With PBE, we obtain for Sn2GeSiO8 in P3m1, #156 (remark: doubtful: it includes the strain energy of another functional's geometry) an enthalpy of formation of -1.49 eV atom⁻¹. With LDA, we obtain for CoAu2Cu in C2/m, #12 ((100) plane strained biaxially by +2%) a DOS within ~0.2 eV of EF of 1.139 states/eV per atom, an average band velocity magnitude at EF of 2.455 10⁵ m/s, a spin polarization ratio near the Fermi energy of -74.29 % and a max. atomic spin moment ms of 1.633 μ_B. Calculations on ordered Ge0.75Si0.25O2 in R-3, #148 (+0.8% [1-100] uniaxial strain) with MACE-MPA-0 (machine-learned potential) yield an energy relative to the unstrained structure of 0.667 meV/atom and a uniaxial normal stress (compression negative) of 3.077 GPa. With PBE0@PBE, we obtain for a 2D sheet of ordered Sn0.5Ge0.5Te an E_vac − E_CBM of 3.30 eV. Calculations on Ge2SiN4 in Imma, #74 ((001) plane strained biaxially by -2%) with PBE yield a longest Ge bond length in the first coordination shell of 2.021 Å and an out-of-plane strain ε⊥ for the (001) orientation of 1.619 %. Measurements on Lu2O3 (cubic, Ia-3) find a density of 9.42 g/cm³ (293 K). Calculations on lutetia (Lu2O3) in P-3m1, #164 with LDA yield a theoretical density of 11.17 g cm⁻³, an average nearest-neighbor distance ⟨dNN⟩ of 2.174 Å, an a-axis lattice constant of 3.503 Å, a c-axis length of 5.566 Å and a ⟨dNN⟩ (Lu site, 7-fold coordination) of 2.269 Å. With MACE-MPA-0 (machine-learned potential), we obtain for RuW2NbO8 in Cmmm, #65 (remark: doubtful: it relaxed to a cell whose proportions differ from the given one's by over 8%) an average volume per atom of 12.0 A^3/atom. Calculations on cadmium zirconate (CdZrO3) in R3c, #161 (+1.5% [1-100] uniaxial strain) with PBEsol yield an average volume per atom of 12.9 A^3/atom. Calculations on Hf2ZrTiSi4 in Pm (+0.8% biaxial strain in the (010) plane) with r²SCAN yield an average volume per atom of 16.8 A^3/atom. Calculations on InAlPSb in P3m1, #156 with MACE-MPA-0 (machine-learned potential) yield an average volume per atom of 28.1 A^3/atom. With LDA, we obtain for Pd2AuHg in Fm-3m, #225 a wavenumber of the lowest-lying optical phonon at the Brillouin zone centre (negative if imaginary) of 117.9 cm^-1. With r²SCAN, we obtain for BaCaTi2O6 in Amm2 an electron effective mass of 0.73 m_e. With PBE+D3(BJ), we obtain for a 2D sheet of InAl2GaSe6 (remark: doubtful) an IP of 5.77 eV. With GLLB-SC, we obtain for TiSi2GeO8 in P-1, #2 (P = 16 GPa) (remark: doubtful) an electron effective mass of 2.21 m_e. With rSCAN, we obtain for a 2D sheet of BiSbSeTe2 an orientationally averaged effective hole mass (harmonic average) of 0.312 m_e. With LDA, we obtain for MoCl6 in Im-3m, #229 (remark: doubtful: it includes the strain energy of another functional's geometry) an enthalpy of formation of -0.91 eV atom⁻¹. With revPBE, we obtain for VFeC in P3m1, #156 an average volume per atom of 10.4 A^3/atom. With r²SCAN, we obtain for Ru5NiGe3Si3 in Imm2 (+2.4% uniaxial strain along [010]) a DOS within ~0.4 eV of EF of 0.392 states/eV per atom, an energy relative to the unstrained structure of 3.821 meV/atom and a uniaxial normal stress (compression negative) of 3.849 GPa. Calculations on WMo2 in Fmmm, #69 (-1% [001] uniaxial strain) with EAM (force field) yield an average volume per atom of 15.7 A^3/atom. In the lab, Sb (R-3m) shows a bulk modulus of 38.3 GPa (298 K, isothermal). With r2SCAN+D4, we obtain for simple cubic antimony (Pm-3m starting model) a bulk modulus B0 of 65 GPa. Measurements on unstrained WSi2 (I4/mmm) find a volume of 13.48 Å³/atom (diffraction). With r²SCAN, we obtain for C40 tungsten disilicide ((0001) plane strained biaxially by -3%) an average volume per atom of 12.8 A^3/atom. With PET-OMat-S (machine-learned potential), we obtain for Mn6IrFeN2 in Fm-3m, #225 ((001) plane strained biaxially by -2.4%) an average volume per atom of 10.6 A^3/atom. With LDA, we obtain for ordered PbSe0.2Te0.8 in R-3m, #166 (-1.5% [11-20] uniaxial strain) an energy relative to the unstrained structure of 1.301 meV/atom and a uniaxial normal stress (compression negative) of -0.889 GPa. With LDA, we obtain for hcp copper a wavenumber of the lowest-lying optical phonon at the Brillouin zone centre (negative if imaginary) of 113.5 cm^-1.